Calculated properties

Ti2AgCu3Al2 in Pm, #6, -4.5% biaxial strain in the (010) plane by DFT (LDA) -> magnetic moment per atom 0.00 μB per atom
AgInI2 in I4/mcm, #140, +1% biaxial strain in the (110) plane by DFT (r2SCAN) -> calculated lowest direct band-gap energy E_dir 1.136 eV
K2V5O10 in P1, #1 by PBE+U -> a 5.217 Å, lattice constant b 7.378 Å, length of lattice vector c 7.804 Å
α-copper indium diselenide, +0.75% shear strain between [100] and [001] by hybrid DFT (HSE06) -> calculated band gap 0.76 eV [observed: unstrained CuInSe2 (I-42d): band gap 1.01 eV]
ordered Mg0.5Zn0.5Sc2O4 in F-43m, #216, +2.4% uniaxial strain along [001], other dimensions held by DFT (r2SCAN) -> average electron effective mass 0.58 mₑ
BeCu4O6 in R-3m, #166 by DFT-PBE -> V/N 11.7 A^3/atom
In2GaP3 in Imm2, #44, +1.5% uniaxial strain along [100], other dimensions held by GW (G₀W₀@PBEsol) -> calculated lowest direct band-gap energy E_dir 1.558 eV
beta-cristobalite silica in I-42d, #122, at 5 GPa by HSE06@PBE -> calculated lowest direct band-gap energy E_dir 8.175 eV [observed: SiO2 (P42/mnm) at ambient pressure: optical gap 8.75 eV (single crystal, 290 K, optical absorption threshold)]
PbSi5Ge6 in P3m1, #156, -1% uniaxial strain along [0001] by RPBE -> DOS within ~0.4 eV of E_F 0.103 states/eV per atom, strain energy 0.619 meV atom⁻¹, uniaxial tensile stress (negative in compression) -0.855 GPa
MnCo in Pm-3m, #221, -3% biaxial strain in the (111) plane by DFT (LDA) -> DOS within ~0.2 eV of E_F 1.073 states/eV per atom, Fermi-surface average of v_F 2.673 10⁵ m/s, spin polarisation of the electronic states near the Fermi level 74.47 %, largest local magnetic moment (spin contribution) 2.435 Bohr magnetons, strain energy 31.50 meV atom⁻¹, mean in-plane stress σ_∥ (positive = tensile) -16.08 GPa
ordered Ti0.4Zr0.6N in R-3m, #166 by optB86b-vdW -> DOS within ~0.2 eV of E_F 0.386 states/eV per atom
delafossite CuInO2 in R-3m, -3% biaxial strain in the (0001) plane, other dimensions held by GLLB-SC -> calculated band gap 1.75 eV